Simulation summary

Task: estimate the r2SCAN result for AgAu2F8 (#5).
Answer: volume 14.9 Å^3/atom
In the lab, AgAu2F8 (P21/c) shows a volume of 14.38 Å³/atom (diffraction).

Q: What does r²SCAN+rVV10 shifted to the HSE06 gap give for Cs2Zn2S3 (#12)?
A: The static index of refraction (electronic only) is 2.12, the electronic contribution to the dielectric constant is 4.51, the index of refraction at 589 nm is 2.21, the optical birefringence (λ → ∞) is 0.071, the Δn(589 nm) is 0.090 and the V-number is 17.